Computed values

At the PBEsol level, Ga$_{4}$P$_{3}$Sb in #38 ([100] axis strained uniaxially by +1%) shows a mean atomic volume of 23 Å^3/atom.

Measurements on CsI (Pm-3m) find a volume of 47.62 Å³/atom (diffraction). At the PBEsol level, CsCl-type CsI in #221 shows a mean atomic volume of 44 Å^3/atom.